Computed values

When ScAgTl<sub>2</sub>F<sub>6</sub> in I4/m, #87 is calculated with B3LYP, the theoretical widest DOS gap near the Fermi level E<sub>F</sub> is 4.840 eV and the theoretical ε(lowest unoccupied) − ε(highest occupied) is 4.840 eV.
When a neutral native As interstitial in HfAsO<sub>4</sub>F in C2/m, #12 (calculated in a cell of 28 atoms) is calculated with HSE06, the theoretical widest DOS gap near the Fermi level E<sub>F</sub> is 1.941 eV, the theoretical ε(lowest unoccupied) − ε(highest occupied) is 1.941 eV, the total magnetic moment per cell is 1 μB and the maximum site-projected spin moment is 0.199 μB.
We ran HSE06 on C substituting for S (site 2 of 3) in Ag3PS4 in Pmn21 (1 in 16) and found that its theoretical widest DOS gap near the Fermi level E<sub>F</sub> is 1.183 eV and its theoretical ε(lowest unoccupied) − ε(highest occupied) is 0.830 eV. In the lab, undoped Ag3PS4 (Pmn21) shows a band gap of 2.43 eV (powder, diffuse reflectance).
When a Cr dopant on a Mn site in BaMnF<sub>4</sub> in Cmc2<sub>1</sub>, #36 (sublattice concentration 1/4) is calculated with HISS (remark: not the ground state), the theoretical widest DOS gap near the Fermi level E<sub>F</sub> is 4.673 eV, the theoretical ε(lowest unoccupied) − ε(highest occupied) is 4.673 eV, the total magnetic moment per cell is 19 μB and the maximum site-projected spin moment is 4.448 μB.
When Al substituting for Ni in Rb2NiF4 in I4/mmm (1 in 4) is calculated with PBEsol (remark: doubtful: the moment doesn't fit the electron count, so bands are partly filled on this k-mesh), the theoretical widest DOS gap near the Fermi level E<sub>F</sub> is 0.744 eV and the theoretical ε(lowest unoccupied) − ε(highest occupied) is 0.000 eV.
We ran LDA on InAl<sub>3</sub>P<sub>4</sub> in P-4m2, #115 and found that its theoretical widest DOS gap near the Fermi level E<sub>F</sub> is 1.272 eV and its theoretical ε(lowest unoccupied) − ε(highest occupied) is 1.272 eV.
When a Li dopant on a Be site (site 1 of 2) in BeAs<sub>2</sub> in C2/c, #15 (with 4.17% lithium) is calculated with LDA, the theoretical widest DOS gap near the Fermi level E<sub>F</sub> is 0.210 eV and the theoretical ε(lowest unoccupied) − ε(highest occupied) is 0.000 eV.
When RbAgH<sub>2</sub>Br<sub>4</sub> in I222, #23 is calculated with HSE06, the theoretical widest DOS gap near the Fermi level E<sub>F</sub> is 4.321 eV and the theoretical ε(lowest unoccupied) − ε(highest occupied) is 4.321 eV.